DFT results

HSE06, as a correction to r²SCAN gives a cubic pyrochlore scandium pyrogermanate(110) slab (against: GaAs) an ionisation energy calculated with HSE06 of 7.92 eV and an electron affinity (EA) from the HSE06 hybrid functional of 2.32 eV.
DFT-r2SCAN gives a CsTi₂TaS₆(112̄2) slab (space group P6̄c2) a surface energy of 0.36 J m-2.
r²SCAN+rVV10 predicts that K₂Y₄Sn₂S₁₁ (space group P4/ncc) has a bulk modulus B of 39 GPa.
DFT-r2SCAN predicts that CdAlAsS (space group Pca2₁) has a magnetization M of 0.00 Bohr magnetons per atom.
DFT-r2SCAN gives zinc tetrafluoroberyllate (space group I4₁/amd) a bulk modulus B of 124 GPa.
DFT-r2SCAN predicts that a LaCu₂Si₂(103) slab (space group I4/mmm) has a work function of 3.84 eV.
DFT-r2SCAN gives Ti₂VBC₂ (space group Cmcm) a magnetization M of 0.00 Bohr magnetons per atom.
r²SCAN+rVV10 gives the (210) surface of galena (PbS) (space group Fm-3m) a surface energy of 0.44 J m-2.
DFT-r2SCAN predicts that Nb₂Ni₃Si (space group R3̄m) has a formation energy from the elements of -0.51 eV/atom.
r²SCAN (on a learned potential's structures, which DFT didn't relax again where its forces were small, with any size correction from that potential's own relaxations) gives Zn2Ti3O8 (space group P4332) an Em(V_O) along the lowest-barrier path of 0.79 eV.
DFT-r2SCAN gives Ta3V10S24 (space group Cm) a bulk modulus B of 43 GPa.
DFT-HSE06 gives CaSc₂Te₄ (space group Pnma) a theoretical bandgap energy of 1.11 eV.
DFT-r2SCAN predicts that NiS (space group P42/m) has a volume of 14.4 Å³ per atom. Measurements on NiS (R3m) find a volume of 14.02 Å³/atom (diffraction).
DFT-r2SCAN gives Mg₂₆O₂₅ (space group Pmmm) a G-modulus of 48 GPa and a Young's modulus of 116 GPa.
DFT-r2SCAN gives Hf₇Ti₂Bi₆ (space group P3̄c1) a formation energy from the elements of -0.01 eV/atom.
DFT-r2SCAN gives Gd₃Mg₂Si₃O₁₁N (space group I4̄) a volume of 11.3 Å³ per atom.
DFT-r2SCAN predicts that a HfZrRu₄Si₂(113) slab (space group P4/mmm) has a surface energy of 2.49 J m-2.
RPBE predicts that the (101) surface of HfNiSi (space group Pnma) has a RPBE adsorption energy of C of 1.92 eV.
r²SCAN+rVV10 gives Ba₂P (space group P6₃/mmc) a formation energy from the elements of -0.92 eV/atom.
r²SCAN+rVV10 gives Li₂HgBr₄ (space group Fd3̄m) a formation energy from the elements of -1.20 eV/atom.
DFT-r2SCAN predicts that a Mg₂Ta₃Mo₂Si₂N₁₀(0001) slab (space group R3m) has a surface energy of 0.04 J m-2.
G0W0 with spin-orbit coupling predicts that Sr4Bi2O (space group I4mm) has a theoretical bandgap energy of 1.42 eV.
r²SCAN+rVV10 predicts that CaSnN₂ (space group R3̄m) has a G-modulus of 106 GPa and a Young's modulus of 262 GPa.
DFT-r2SCAN gives lithium oxide (space group P3̄1m) a magnetization M of 0.00 Bohr magnetons per atom.
r²SCAN+rVV10, with faces that a learned potential relaxed and DFT didn't predicts that MgCuP (space group Pnma) has a formation energy of a 5 nm nanoparticle from MLIP-relaxed slabs (no DFT relaxation) of -0.396 eV/atom.
DFT-r2SCAN gives Ba₂YInO₅ (space group Ima2) a magnetization M of 0.00 Bohr magnetons per atom.
DFT-HSE06 predicts that La₈Ga₁₅SbO₃₆ (space group Cm) has a magnetization M of 0.00 Bohr magnetons per atom.
DFT-r2SCAN gives Ca₃CdS₄ (space group Pm3̄m) a mass per unit volume of 3.34 g/cm³, an energy relative to competing phases of 38 meV atom⁻¹ and an atomization energy per atom of 4.40 eV/atom.
r²SCAN+rVV10 predicts that PaTe₃ (space group P2₁/m) has a mass per unit volume of 7.85 g/cm³, an energy relative to competing phases of -47 meV atom⁻¹, an atomization energy per atom of 4.48 eV/atom and a DOS at EF of 0.21 per eV per atom.
DFT-r2SCAN gives RhTiVO₆ (space group P2₁) a magnetization M of 0.00 Bohr magnetons per atom.
DFT-r2SCAN predicts that Ca₂PI (space group R3̄m) has a magnetization M of 0.00 Bohr magnetons per atom.
r²SCAN+rVV10 gives RaSn₂Se₅ (space group P2₁/c) a magnetization M of 0.00 Bohr magnetons per atom.